Calculated properties

Crystal  Symmetry  Case  Theory  Remark  Result  experiment
thortveitite (scandium disilicate)  C2/m  -3% equibiaxial strain in (100)  DFT-r2SCAN  -  calculated bandgap 4.98 eV  -
Cd<sub>3</sub>Te<sub>2</sub>Se  Cm  -  DFT-r2SCAN  -  volume per atom 33.0 Å3/atom  -
VCuAl  I4mm  using the TaCuAl cell parameters  DFT-PBEsol  -  DOS near E<sub>F</sub> (about ±0.2 eV) 0.666 states/eV per atom; mean Fermi speed 2.904 10⁵ m/s; direction-averaged Drude plasma frequency 3.312 eV; ħω_p,ab 3.800 eV; product of resistivity and electron mean free path, averaged over directions 13.80 10⁻¹⁶ Ω m²; ρλ perpendicular to the c-axis 10.47 10⁻¹⁶ Ω m²  -
Ta5Pt  Cmmm  -  rev-vdW-DF2  -  calculated bandgap 0.00 eV  -
ordered Sc<sub>0.5</sub>In<sub>0.5</sub>N  Pmmn  at 2 gigapascals  DD-RSH-CAM  -  calculated minimum vertical band gap 3.146 eV  -
Si5C  P3m1  -  DFT-PBEsol  without LO-TO splitting  maximum zone-center phonon frequency (no LO-TO splitting) 719 1/cm  -
Nb<sub>3</sub>Ru<sub>4</sub>Cu  I4/mmm  -  DFT-HSE06  -  DOS near E<sub>F</sub> (about ±0.2 eV) 0.183 states/eV per atom  -
LaCu  Cmcm  -  BEEF-vdW  -  DOS near E<sub>F</sub> (about ±0.2 eV) 1.011 states/eV per atom; mean Fermi speed 2.645 10⁵ m/s  -
ordered Sn<sub>0.75</sub>Ge<sub>0.25</sub>Se  Pm  under uniaxial strain of -1.5% in the [010] direction  r2SCAN+rVV10  -  longest Se bond length in the first coordination shell 2.796 Å; average transverse strain 0.678 %  -
Hg<sub>6</sub>STe<sub>5</sub>  C222  -  DFT-r2SCAN  -  E<sub>f</sub> -0.19 eV/atom  -
1T-hafnium diselenide  -  -  r2SCAN+rVV10  -  volume per atom 25.2 Å3/atom  -
MgPb<sub>3</sub>S<sub>4</sub>  P3m1  -  PET-OMat-S (machine-learned potential)  -  E<sub>f</sub> -0.62 eV/atom  -
CsNdSe<sub>2</sub>  R-3m  -  SevenNet-l3i5 (machine-learned potential)  -  volume per atom 35.4 Å3/atom  -
TiTa<sub>2</sub>Mn  P4/mmm  -  DFT-HSE06  without LO-TO splitting  maximum zone-center phonon frequency (no LO-TO splitting) 284 1/cm  -
ordered Sr<sub>0.75</sub>Ca<sub>0.25</sub>Se  Pm-3m  -  PET-OMAD-S (machine-learned potential)  -  volume per atom 28.7 Å3/atom  -
Pt<sub>2</sub>Cu<sub>3</sub>  C2/m  -  MACE-MPA-0 (machine-learned potential)  without LO-TO splitting  maximum zone-center phonon frequency (no LO-TO splitting) 192 1/cm  -
MgYAuGa  F-43m  uniaxial [110] strain of +2%, laterally clamped  MACE-MPA-0 (machine-learned potential)  -  lowest optical-branch frequency at the BZ center (negative for an imaginary mode) 70.10 1/cm  -
CsHgBrCl<sub>2</sub>  P2<sub>1</sub>/m  -  PET-MAD-S 1.6 (machine-learned potential)  -  G<sub>H</sub> 3.94 GPa; modulus of elasticity (Hill average) 10.27 GPa; highest Gamma-point phonon wavenumber of the calculated cell 265.3 1/cm; Voigt-Reuss-Hill Poisson ratio ν<sub>VRH</sub> 0.304; longitudinal sound velocity v<sub>l</sub> (polycrystalline) 1.908 km/s; transverse acoustic velocity v<sub>T</sub> in polycrystalline form 1.013 km/s  -
WSi  P2<sub>1</sub>3  -  DFT-r2SCAN  -  mass per unit volume 12.26 g/cm^3; mean distance to the closest neighbouring atom 2.433 Å; a-axis length 4.861 Å; mean bond length between the W site and its 13 nearest neighbours 2.781 Å  -
ZrNbAs2  P63mc  -  DFT-r2SCAN  -  mass per unit volume 7.184 g/cm^3; mean distance to the closest neighbouring atom 2.633 Å; a-axis length 3.793 Å; cell length c 12.39 Å; mean bond length between the Nb site and its 6 nearest neighbours 2.653 Å  -
In<sub>3</sub>GaAl<sub>2</sub>As<sub>6</sub>  P3m1  -  TASK  -  effective mass of electrons 0.10 m₀  -
CsTaOBr2Cl2  C2  -  r2SCAN+D3(BJ)-ATM  -  static dielectric constant 7.5  -
Li<sub>2</sub>GeMoN<sub>4</sub>  I-4  +2% (001) biaxial strain, out-of-plane dimension fixed  DFT-HSE06  without LO-TO splitting  maximum zone-center phonon frequency (no LO-TO splitting) 953 1/cm  -
CVMo  P2/m  -  DFT-r2SCAN  -  mass per unit volume 7.553 g/cm^3; mean distance to the closest neighbouring atom 2.055 Å; average bond length from V to its 3 closest atoms 2.049 Å; average bond length from Mo to its 3 closest atoms 2.081 Å  -
ilmenite NiTiO3  R-3  +1.5% uniaxial strain along [1-100]  DFT-r2SCAN  not the ground state  net magnetization 0.40 μ_B/atom  unstrained NiTiO3 (R-3): saturation moment per atom = 0.446 μB (in a saturating field, 1.5 K, pulsed-field magnetisation)
Mg<sub>4</sub>Zn<sub>2</sub>S<sub>4</sub>TeSe  Cm  applied [001]–[010] shear of +4.5%  DFT-r2SCAN  -  lowest optical-branch frequency at the BZ center (negative for an imaginary mode) 62.92 1/cm  -
Au2CuAl3  P-3m1  -  DFT (LDA)  -  E<sub>f</sub> -0.27 eV/atom  -
Si2Te3  R-3m  on the lattice of Ge2Te3  PBEsol+SOC  -  calculated bandgap 0.00 eV  unstrained Si2Te3 (hexagonal, P-31c): band gap = 1.89 eV
Zr<sub>3</sub>Ni<sub>2</sub>Ga  P4/mmm  -  vdW-DF-cx  -  DOS near E<sub>F</sub> (about ±0.2 eV) 0.864 states/eV per atom  -
In<sub>2</sub>GaN<sub>2</sub>As  P3m1  -  DFT-HSE06  -  elastic-constant Debye temperature T<sub>D</sub> 341.7 K  -
TiAgGa  Amm2  using the ScAgGa cell parameters  DFT-r2SCAN  -  mean distance to the closest neighbouring atom 2.719 Å; mean bond length between the Ti site and its 14 nearest neighbours 3.065 Å  -
Mg2ZnCdSe4  Cm  -  HISS  -  effective mass of electrons 0.18 m₀  -